Benchmark for Li5FeO4 (Pbca)

Volume
- calculated, r2SCAN+U: 9.54 Å³/atom
- lab: 9.72 Å³/atom (diffraction)